Simulation summary

- ordered Cd0.5Zn0.5Se0.5S0.5 (Pmm2), 1/1 superlattice: GW (G0W0@PBE) calculated bandgap 1.6 eV; vs measured: Cd0.5Zn0.5Se0.5S0.5 (wurtzite, P63mc): band gap = 2.45 eV (film, 300 K, optical transmission)
- GeBiSbTe4, 2D sheet: HSE06 calculated bandgap 0.6 eV
- ordered ZnS0.5Se0.5 (P-4m2): HSE06@PBE calculated bandgap 2.5 eV
- HfSe2, 2D sheet, two monolayers stacked with a 180° twist, selenium above selenium: r2SCAN calculated bandgap 0.7 eV
- ordered Ga0.5Al0.5As (Pmc21): HSE06@PBE calculated bandgap 1.7 eV
- Ag2Li4BiSb (P4/mmm), 1/1 superlattice: LDA calculated bandgap 0.0 eV
- K2PtS2 (Immm): LDA calculated bandgap 1.1 eV
- CdHgS2 (P3m1): HSE03 calculated bandgap 1.0 eV
- BP, 2D sheet, 2L, parallel orientation, B eclipsing B: revTPSS calculated bandgap 0.5 eV
- CoBr2, sheet, two layers, parallel, Br over Co: HSEsol (remark: doubtful: the run may have ended in a false, metastable or unconverged electronic or spin state) calculated bandgap 3.2 eV
- TiNbRu2Al4 (P-4m2): WC calculated bandgap 0.0 eV
- ordered Ge0.5Sn0.5S0.5Se0.5 (P4/mmm): PBEsol calculated bandgap 0.0 eV
- ordered Cd0.25Hg0.25Zn0.5Se0.5Te0.5 (Pmm2), 1/1 superlattice: RPBE calculated bandgap 0.3 eV
- PbBi2Te4, 2D sheet, 2L, parallel orientation, Te eclipsing Te: LDA calculated bandgap 0.8 eV
- ordered AgIn0.5Ga0.5Se2 (I-4), 1/1 superlattice: PBE calculated bandgap 0.2 eV; vs measured: AgIn0.5Ga0.5Se2 (alloy, I-42d): band gap = 1.4 eV (optical transmission edge)
- InTe, 2D sheet: HSE06 calculated bandgap 2.3 eV